Simulation summary

| Crystal | Symmetry | Case | Functional | Remark | Result | observed |
|---|---|---|---|---|---|---|
| Sc3In3TiSe8 | R-3m | - | MACE-MPA-0 (machine-learned potential) | - | shear modulus (VRH average) 21.89 GPa; modulus of elasticity (Hill average) 53.06 GPa; single-crystal elastic constant C11 70.02 GPa; single-crystal elastic constant C12 12.42 GPa; single-crystal elastic constant C13 14.00 GPa; single-crystal elastic constant C33 56.16 GPa | - |
| Sr$_2$TiRuO$_6$ | #123 | P4/mmm site ordering, fraction of unlike pairs = 67% | DFT-PBEsol | - | density of states N(E) averaged over approximately E$_F$ ± 0.4 eV 0.358 states/eV per atom | - |
| MgCdZn$_4$O$_6$ | #143 | +3% equibiaxial strain in (0001) | HSEsol | - | computed E$_g$^dir 2.430 eV | - |
| RbGeBi | #186 | - | GAM | - | heat of formation -0.1 eV per atom | - |
| As$_3$S$_3$O$_2$ | #139 | - | SevenNet-0+D3(BJ) (machine-learned potential) | - | min. optical phonon freq. at Γ (imag. as negative) -178.1 cm-1 | - |
| Sr$_2$MnO$_3$ | #15 | +1% equibiaxial strain in (001) | DFT-r2SCAN | not the ground state | lattice constant a 5.705 Å; b-axis lattice constant 11.20 Å; c lattice constant 11.91 Å; calculated density 4.866 g/cc; mean NN distance 2.167 Å; d$_{min}$(Sr–first shell) 2.461 Å | - |
| La5CoSn | P4/mmm | - | revTPSS | - | heat of formation -0.3 eV per atom | - |
| MnFeCo2Pt4 | Pmm2 | - | DFT-r2SCAN | - | computed bandgap energy 0.0 eV | - |
| HfZr3P4 | P-3m1 | P-3m1 order with 20% unlike pairs | DFT-r2SCAN | - | heat of formation -1.5 eV per atom | - |
| MnPtTe | #160 | under uniaxial strain of -0.5% in the [1$\bar{1}$00] direction | DFT-r2SCAN | - | V/N 21 Å³ per atom | - |
| CaIr$_5$ | #191 | with the lattice vectors of CaCo$_5$ | DFT-r2SCAN | - | mean NN distance 2.489 Å; average Ir-site bond length (first coordination sphere) 2.443 Å | - |
| BaRuO$_3$ | #11 | - | DFT-r2SCAN | - | V/N 14 Å³ per atom | BaRuO3 (R-3m): volume 13.78 Å³/atom (diffraction) |
| CeCo3B2 | P6/mmm | - | WC | - | density of states N(E) averaged over approximately E$_F$ ± 0.2 eV 0.543 states/eV per atom | - |
| Ge$_2$C | #20 | - | SevenNet-0 (machine-learned potential) | doubtful: it relaxed to a cell whose proportions differ from the given one's by over 8% | V/N 16 Å³ per atom | - |
| pyrochlore Sc2Si2O7 | Fd-3m | - | DFT-HSE06 | - | computed E$_g$^dir 5.744 eV | - |
| C$_2$H$_{12}$F$_6$N$_6$Ti | #12 | - | HSE06+D3(BJ) | without LO-TO splitting | ω$_{max}$(Γ) 3607 cm-1 | - |
| Sn$_7$Ge$_6$Si | #160 | - | PET-MAD-S 1.6 (machine-learned potential) | without LO-TO splitting | ω$_{max}$(Γ) 361 cm-1 | - |
| Ni$_2$GaSnAl | #11 | - | DFT-HSE06 | - | computed bandgap energy 0.0 eV | - |
| Cu$_2$MnSiSSe$_3$ | #8 | - | PBEsol+DMFT | - | largest screened d-shell local moment in the paramagnetic phase 4.797 μ_B; largest equal-time local magnetic moment of any d shell 4.819 μ_B | - |
| Co$_3$Al$_2$ | #166 | under uniaxial strain of -0.8% in the [0001] direction | DFT-r2SCAN | - | magnetic moment 0.7 Bohr magnetons per atom | - |
| Ta5AgIn4 | P4/mmm | - | DFT-r2SCAN | - | calculated density 12.90 g/cc; mean NN distance 2.919 Å; lattice constant a 2.919 Å; c lattice constant 22.24 Å; mean Ta-site bond distance (CN = 12) 2.996 Å | - |
| SbPTe | P4/nmm | - | rVV10 | - | V/N 27 Å³ per atom | - |
| Ti | #191 | under uniaxial strain of -0.5% in the [0001] direction | DFT-HSE06 | - | computed bandgap energy 0.0 eV | unstrained Ti (hexagonal): band gap 0 eV (a metal, no gap) |
| Heusler UNi$_2$In | - | +3.6% equibiaxial strain in (001) | DFT-HSE06 | doubtful: the cells may be in different spin or electronic states, so their differences needn't come from the stated change | V/N 17 Å³ per atom | - |
| Fe3Pt4Si | I4/mmm | - | PET-OMat-S (machine-learned potential) | - | min. optical phonon freq. at Γ (imag. as negative) 65.46 cm-1 | - |
| ilmenite-type ZnSiO$_3$ | - | under uniaxial strain of +3.6% in the [0001] direction | DFT-r2SCAN | doubtful | hole effective mass (harmonic mean over directions) 1.789 m_0 | - |
| CdMnGe | P4/nmm | - | r²SCAN+rVV10 | - | density of states N(E) averaged over approximately E$_F$ ± 0.4 eV 0.505 states/eV per atom; maximum spin magnetic moment on a single atom 3.656 μ_B | - |
| SrSO3 | P21/m | - | TPSS | - | CBM effective mass 1.01 m_0 | - |
| Mg2HgZnSe3S | Cm | - | mBEEF | - | computed bandgap energy 1.9 eV | - |
| Pd$_2$Ni$_3$In$_2$ | #12 | - | PBEsol+DMFT | - | largest screened d-shell local moment in the paramagnetic phase 0.322 μ_B; largest equal-time local magnetic moment of any d shell 1.010 μ_B; quasiparticle mass renormalization 1.813 | - |
| LaFeO$_3$ | #167 | ↑↓↑↓ spin order | HSEsol | - | computed bandgap energy 3.5 eV | - |
| LaZrN2 | R-3m | +1.5% biaxial strain in the (0001) plane | DFT-PBEsol | - | density of states N(E) averaged over approximately E$_F$ ± 0.2 eV 0.265 states/eV per atom; mean Fermi speed 7.503 10⁵ m/s; elastic strain energy 6.148 meV/atom; average in-plane stress (σ$_{xx}$ + σ$_{yy}$)/2 (tensile > 0) 4.605 GPa | - |